Simulation summary

As measured, NiPt (P4/mmm) has a formation enthalpy of -19 kJ/mol (298 K, calorimetry). According to SevenNet-0 (machine-learned potential), rhombohedral NiPt in R-3m has a formation energy of -0.03 eV/atom.

According to DFT (PBE), orthorhombic CoNiB in Ima2 has a formation energy of -0.23 eV/atom.

According to PET-OMat-S (machine-learned potential), FeTe in P63/mmc has a formation energy of 0.18 eV/atom.

At the DFT (PBE) level, hexagonal BaIn2SbP in P63mc shows a formation energy of -0.51 eV/atom.

According to DFT (PBEsol), HgCu2 in P-3m1 has a formation energy of 0.10 eV/atom.

At the DFT-LDA level, rhombohedral HfMoCSi in R3m (remark: doubtful: it includes the strain energy of another functional's geometry) shows a formation energy of -0.45 eV/atom.

According to DFT (PBE), La2ScAlO6 in P4/mmm (remark: doubtful: it includes the strain energy of another functional's geometry) has a formation energy of -3.30 eV/atom.

According to r2SCAN meta-GGA, Rh2Ni in P-3m1 (remark: doubtful: it includes the strain energy of another functional's geometry) has a formation energy of 0.07 eV/atom.

At the DFT (PBE) level, rhombohedral Sn2PbSi in R3m shows a formation energy of 0.22 eV/atom.

At the SevenNet-l3i5 (machine-learned potential) level, monoclinic Ta3NbC4 in P2/c shows a formation energy of -0.61 eV/atom.

According to MACE-MPA-0 (machine-learned potential), monoclinic MnPtNi2 in C2/m has a formation energy of -0.11 eV/atom.

According to MACE-MPA-0 (machine-learned potential), Pb2HfSnO6 in I4/m has a formation energy of -2.14 eV/atom.

According to optB88-vdW, tetragonal Cd2SSe in P4/mmm has a formation energy of -0.60 eV/atom.

At the PET-MAD-S 1.6 (machine-learned potential) level, trigonal NbSiC2 in P3m1 shows a formation energy of -0.07 eV/atom.

At the r2SCAN+D3(BJ) level, orthorhombic NbW3S8 in Imm2 shows a formation energy of -1.05 eV/atom.

At the PET-MAD-S 1.6 (machine-learned potential) level, rhombohedral Al7CCl12 in R-3 shows a formation energy of -1.06 eV/atom.